DFT results

Within DFT (PBEsol), RbK₃Zn₂As₂H₂ (Pm, monoclinic) (under uniaxial strain of -2.4% in the [001] direction) is found to have a volume of 25.4 Å3/atom.
2H-WS2 (P63/mmc) (-0.75% biaxial strain in the (0001) plane) was studied in vdW-DF3-opt2, where its volume equals 17.7 Å3/atom. As measured, unstrained WS2 (P63/mmc) has a volume of 17.68 Å³/atom (diffraction).
Within r2SCAN meta-GGA, LaGdGa₂Al₆ (Amm2, orthorhombic) is found to have a volume of 20.1 Å3/atom.
KAlSeTe (I212121) was studied in HSE06 hybrid DFT, where its volume equals 33.0 Å3/atom.
Within mBEEF, Hf3TaN4 (P4/mmm) is found to have a volume of 11.1 Å3/atom.
ZrVAg (P4/nmm, tetragonal) (at p = 7.5 GPa) was studied in DFT (PBEsol), where its volume equals 16.3 Å3/atom.
Sc₃Al₂N₅ (R-3m, rhombohedral) ((0001) biaxial strain, ε = +3%) was studied in r2SCAN meta-GGA, where its volume equals 10.6 Å3/atom.
Within r2SCAN meta-GGA, rhombohedral LaAlO3 (R-3c) (+1% uniaxial strain along [11-20]) is found to have a volume of 10.9 Å3/atom. When unstrained LaAlO3 (R-3c) is measured, the volume is 10.85 Å³/atom (diffraction).